Calculated properties

Compound & Symmetry & System & Theory & Remark & Result & observed \\
\hline
Ba$_2$PN$_3$ & Cmcm & - & TASK & - & directionally averaged hole effective mass (harmonic mean) 1.182 m_0 & - \\
InBSb$_2$ (11$\bar{2}$0) & P3m1 & film thickness 4.0 Å & HSE06 & doubtful: this k-mesh is coarse for a metal & ionization energy 5.30 eV & - \\
Al$_8$AsSb$_7$ & P3m1 & boron incorporated on the aluminum sublattice (site 6 of 8), substituted fraction x = 1/32 & HSE06 & - & calculated largest eigenvalue gap in the neighborhood of the Fermi level 0.780 eV; calculated energy of the lowest unoccupied state relative to the highest occupied state 0.780 eV & - \\
4H-niobium(IV) selenide & P$\bar{6}$m2 & - & r2SCAN+D3(BJ) & - & cell parameter a 3.461 angstrom; c 25.26 angstrom & a = 3.44, c = 25.24 Å (4-layer polytype, refined powder X-ray diffraction) \\
Sn6CuAg5 & R-3 & - & r2SCAN-L & doubtful: it includes the strain energy of another functional's geometry & energy of mixing ΔE$_{mix}$ (reference states: SnCu and SnAg, both in space group P63/mmc) 6.622 meV/atom & - \\
GaS & R-3m & Ti substituting for Ga, 25% Ti & PBEsol+DMFT & - & largest local d moment surviving at long times in the paramagnet 0.174 Bohr magnetons; highest instantaneous on-site magnetic moment of the d electrons 1.522 Bohr magnetons & - \\
intermetallic Ta$_3$Nb$_{13}$ & Amm2 & - & r²SCAN & - & cell parameter a 6.603 angstrom; b lattice parameter 9.339 angstrom; c 9.348 angstrom & - \\
LaCrP$_2$O$_8$ & P$\bar{3}$ & silicon incorporated on the phosphorus sublattice, substituted fraction x = 1/6 & r²SCAN & doubtful & ΔE$_{sub}$ 0.76 eV & - \\
Sn$_2$STe (010) & Pmc2$_1$ & film thickness 4.6 Å & PBEsol & doubtful: the cells may differ in a second way, such as a distortion that only some of them made, so their differences needn't come from the stated change & surface energy γ 0.20 J/m² & - \\
intermetallic ScMnFe$_4$ & F$\bar{4}$3m & ruthenium incorporated on the iron sublattice, substituted fraction x = 1/16 & r2SCAN+rVV10 & - & ΔE$_{sub}$ -0.55 eV & - \\
Nb2AlC MAX phase & P63/mmc & Bi substituting for Nb, 1 in 16 & r2SCAN+SOC & - & DOS within ~0.4 eV of E$_F$ 0.381 states/eV per atom & - \\
B2Al8P2SbAs7 & Pm & - & PBEsol & - & cell volume per atom 21.2 Å³/atom & - \\
ScRh2Si2 & I4/mmm & Pt substituting for Rh, 1 in 10 & r²SCAN & - & DOS within ~0.4 eV of E$_F$ 0.414 states/eV per atom & - \\
NbAuSe2 & P63/mmc & (11-20) surface, 8.5 Å film & PBEsol & - & calculated band gap E$_g$ 0.00 eV & - \\
intermetallic Mg$_3$Ir$_2$RhIn$_3$ (10$\bar{1}$0) & P$\bar{6}$2m & film thickness 6.6 Å & PBEsol & - & WF 4.22 eV & - \\
In$_5$AlAs$_2$Sb$_4$ & Pm & lead incorporated on the indium sublattice (site 1 of 5), substituted fraction x = 1/10 & SCAN+rVV10 & doubtful: it includes the strain energy of another functional's geometry & ΔE$_{sub}$ 0.96 eV & - \\
intermetallic NiCu$_7$ & P2/m & neutral copper vacancy (site 2 of 5), 32-atom supercell, Ni-rich conditions & PBEsol & - & defect formation enthalpy ΔH$_f$ 1.32 eV & - \\
(10-10)-oriented trigonal NbWMn4 surface & P-3m1, trigonal & 4.1 Å film & r²SCAN & doubtful & magnetic moment per atom 1.31 Bohr magnetons per atom & - \\
intermetallic CaZnSn (001) & Pnma & film thickness 11.9 Å & PBEsol & - & surface energy γ 0.95 J/m² & - \\
RbH3O2 & Cc & P substituting for O (3-fold site), 1 in 12 & r²SCAN & - & calculated largest eigenvalue gap in the neighborhood of the Fermi level 2.419 eV; calculated energy of the lowest unoccupied state relative to the highest occupied state 0.958 eV & - \\
Ta2Mo & C2/m & Fe substituting for Mo, 1 in 12 & vdW-DF-cx & doubtful: it includes the strain energy of another functional's geometry & ΔE$_{sub}$ 0.28 eV & - \\
intermetallic Mg$_4$GaSn$_3$ & P4/mmm & neutral tin vacancy (site 2 of 2), 32-site supercell, all Δμ = 0 relative to the elemental phases & r²SCAN & doubtful & defect formation enthalpy ΔH$_f$ 0.22 eV & - \\
mercury thioindate (HgIn$_2$S$_4$) & I4$_1$/amd & neutral interstitial sulfur, 28-atom simulation cell & HSE06 & - & calculated largest eigenvalue gap in the neighborhood of the Fermi level 0.402 eV; calculated energy of the lowest unoccupied state relative to the highest occupied state 0.402 eV; total magnetic moment per cell 0.000 Bohr magnetons; largest atomic spin magnetic moment 0.000 Bohr magnetons & undoped HgIn2S4 (Fd-3m): band gap = 1.67 eV (10 K, optical transmission) \\
KGaSe2 & C2/c & (001) surface, 16.1 Å film & r²SCAN & - & EA 2.62 eV & - \\